Simulation summary

- MnZn3Se4 (manganese zinc selenide) (P-43m): r²SCAN hole mass (harmonic mean over directions) 0.452 m_e, highest zone-centre vibration of the computed cell 254.4 cm⁻¹, largest spin moment on one atom 4.261 μB
- ordered In0.25Ga0.75As0.25Sb0.75 (P3m1): GGA-PBEsol lowest optical phonon at the zone centre (negative if imaginary) 29.18 cm⁻¹
- cubic CaZrF6 (Fm-3m): r²SCAN density 2.622 g/cm³, mean distance to the nearest neighbour 2.044 Å, lattice constant a 8.533 Å, mean distance from the Zr site to its 6 nearest neighbours 2.015 Å; vs observed: a = 8.468 Å (ordered ReO3 type, cubic, 298 K)
- pyrite-type MgO2, uniaxial [001] strain of +1.5%: HSE volume 9 Å³ per atom
- ordered NiGa0.25Al0.75 (P4/mmm): r²SCAN density of states within about 0.2 eV of the Fermi level 0.422 states/eV per atom
- Y2AgAuTe (yttrium silver gold telluride) (P-6m2), pressure: 1.5 GPa: GGA-PBEsol change in volume -1.996 %
- KNbO3 (Amm2): SOGGA11-X calculated band gap 5.5 eV
- TlPbGaCl6 (thallium lead gallium chloride) (P3): GGA-PBEsol volume 26 Å³ per atom
- stannite-type Cu2HgSnS4, +1.5% (001) biaxial strain: MACE-MPA-0 (machine-learned potential) (remark: without LO-TO splitting) highest zone-center phonon 311 cm⁻¹
- Zr3ZnC (zirconium zinc carbide) (Pm-3m): HSE lowest optical phonon at the zone centre (negative if imaginary) 124.0 cm⁻¹
- CdHfO3 (cadmium hafnium oxide) (R-3), in the MgHfO3 lattice: GGA-PBEsol static dielectric constant 12
- B7P2Bi3Sb2 (R3m): r²SCAN (remark: without LO-TO splitting) highest zone-center phonon 748 cm⁻¹
- Hg2Mg3ZnS4Se2 (Pm): HSE highest zone-centre vibration of the computed cell 343.0 cm⁻¹, energy of mixing from HgZn2S2Se and HgMg2S2Se in the R3m structure 3.577 meV/atom
- Rb3TeF (Pm-3m): PET-OMAD-S+D3(BJ) (machine-learned potential) mean lattice thermal conductivity at 300 K 0.942 W/(m K), mean lattice thermal conductivity at 300 K with a single isotope of each element 0.948 W/(m K)
- Rh (P63/mmc), -2% biaxial strain in the (0001) plane: LDA volume 13 Å³ per atom; vs observed: unstrained Rh (Fm-3m): volume 13.75 Å³/atom (diffraction)
- TaCo2B2 (I4/mmm), -2.25% biaxial strain in the (110) plane, other dimensions held: HSE density of states within about 0.2 eV of the Fermi level 0.312 states/eV per atom, energy relative to the unstrained cell 25.73 meV/atom, mean in-plane stress, positive in tension -20.63 GPa
- Zn4Hf3SnO12 (zinc hafnium tin oxide) (P-1): r²SCAN formation energy -2.5 eV per atom
- Y-Ru-Ni-Zn compound Y2RuNiZn (Imm2): r2SCAN+rVV10 formation energy -0.4 eV per atom
- Mg-Ir compound MgIr3 (Imm2): HSE (remark: without LO-TO splitting) highest zone-center phonon 345 cm⁻¹
- Ta3PtB4 (tantalum platinum boride) (Pmmm): optPBE-vdW density of states within about 0.2 eV of the Fermi level 0.414 states/eV per atom
- RbNaPtF6 (P312): SevenNet-0 (machine-learned potential) bulk modulus 20 GPa
- InSc3SeTe5 (R3m): rVV10 lowest optical phonon at the zone centre (negative if imaginary) -31.94 cm⁻¹
- Cs2SnS2O8 (R-3m): r²SCAN electron effective mass 1.18 electron masses
- K2Cd2SSe2 (C2/m): PET-OMAD-S (machine-learned potential) (remark: without LO-TO splitting) highest zone-center phonon 335 cm⁻¹